crystal & space group & method & atomic volume [A^3/atom] & measured \\
\hline
NbW3Se8 & P-6m2 & r2SCAN+rVV10 & 21.0 & - \\
Li3Pb & Fm-3m & PBEsol & 18.0 & volume = 18.69 Å³/atom (diffraction) \\